Simulation summary

Al7Mg(11-20) slab (R-3m, no. 166), 4.3 Å film by PBEsol → E_vac − E_F 4.09 eV
ZrSiN2O (Cc, no. 9) by PBEsol → static dielectric constant ε_0 9.2
WMoSe4, sheet by rev-vdW-DF2 → electron affinity χ 3.88 eV
TiGeO4(010) slab (Cmmm, no. 65), 12.9 Å film by LDA → VBM depth below vacuum 8.08 eV
In2CaP2 (P6_3/mmc, no. 194) by PBEsol → lattice parameter a 4.015 angstrom, unit-cell parameter c 17.28 angstrom, mass per unit volume 4.566 g/cc, nearest-neighbor distance averaged over all atoms 2.662 angstrom, minimum atomic pair distance r_min 2.600 angstrom; vs measured: a = 4.022, c = 17.408 Å (single crystal, 90 K, single-crystal X-ray diffraction)
MoTiN2(11-20) slab (P-6m2, no. 187), 5.7 Å film by LDA (remark: doubtful: it includes the strain energy of another functional's geometry) → surface energy per unit area 3.29 J/m2
ZrHfN2 (Pmma, no. 51) by MACE-MPA-0 (machine-learned potential) → incompressibility 251 GPa
NiMnTe2 (R3m, no. 160), isolated sheet, 3 layers by rev-vdW-DF2 → electronic DOS in a window of about ±0.2 eV centered on the Fermi energy 0.491 states/eV per atom, electron spin polarization in an energy window around E_F 34.51 %, largest local spin magnetic moment μ_spin 3.288 μ_B